Calculated properties

hexagonal cerium bromide (CeBr3) [P63/m] by GGA-PBEsol (remark: doubtful: the gap is so narrow that the bands may be crossed or inverted) → calculated energy gap 0.11 eV [measured: CeBr3 (P63/m): optical gap 3.6 eV (film, lowest absorption peak)]
triclinic C6H11NSe5 [P1] by r2SCAN+rVV10 → calculated energy gap 1.63 eV
tetragonal Hf-Re-Rh compound Hf2ReRh [P4/mmm] by rSCAN → calculated energy gap 0.00 eV
Mn3FeCoGe3 [P6322] by MS-B86bl → calculated energy gap 0.00 eV
rhombohedral Hg4Se3Te [R3m], +1% biaxial strain in the (0001) plane by HSE → calculated energy gap 0.00 eV
rhombohedral potassium mercury phosphide (K4HgP2) [R-3m], +1% biaxial strain in the (11-20) plane, other dimensions held by HSE06@PBE → calculated energy gap 1.52 eV
NiZnC4N4 [P42/mcm] by rSCAN → calculated energy gap 3.41 eV
orthorhombic Al4CO4 [Cmc21], +6.75% shear strain between [010] and [100] by evGW0@r2SCAN → calculated energy gap 6.23 eV
monoclinic Cd4SSeTe2 [C2/m] by vdW-DF2 → calculated energy gap 0.00 eV
tetragonal rubidium lithium magnesium selenide (RbLiMgSe2) [I-4m2] by GGA-PBEsol → calculated energy gap 2.46 eV
CuZnP2O7 [C2/m] by HSE (remark: not the ground state) → calculated energy gap 3.35 eV
rhombohedral thallium chromium fluoride (TlCrF6) [R-3], -0.75% biaxial strain in the (0001) plane by r2SCAN+rVV10 → calculated energy gap 1.64 eV
tetragonal chromium iron gold nitride (CrFe2AuN) [P4/mmm] by PBEsol+DMFT → calculated energy gap 0.00 eV
8H-SiC [P63mc], +1.8% shear strain between [11-20] and [1-100] by evGW0@r2SCAN → calculated energy gap 2.50 eV [measured: unstrained SiC (8H, P63mc): band gap 2.86 eV (indirect, exciton gap)]
hexagonal potassium scandium telluride (KScTe2) [P63/mmc] by RS-DDH → calculated energy gap 1.47 eV
orthorhombic barium lead selenide (BaPb4Se5) [Immm] by SCAN → calculated energy gap 1.27 eV
monoclinic Fe-Pd-Cu compound FePd8Cu2 [C2/m] by GGA-PBEsol → calculated energy gap 0.00 eV
B2 CoSi by MS2 → calculated energy gap 0.00 eV
tetragonal Ti-Sn compound Ti8Sn [I4/mmm] by HSE → calculated energy gap 0.00 eV
Si2C3 [Imma] by GFN1-xTB (tight binding) → calculated energy gap 0.00 eV
rhombohedral V-Cr compound V3Cr4 [R-3], at 2.5 GPa by BEEF-vdW → calculated energy gap 0.00 eV
tetragonal sodium mercury gallium sulfide (NaHg2GaS4) [I-42m], +1.5% biaxial strain in the (001) plane by DD-r2SCANH → calculated energy gap 1.77 eV
orthorhombic Ti3Sn, +2.25% shear strain between [100] and [010] by GGA-PBEsol → calculated energy gap 0.00 eV
trigonal VMo3S7Te [P3m1] by BEEF-vdW → calculated energy gap 0.00 eV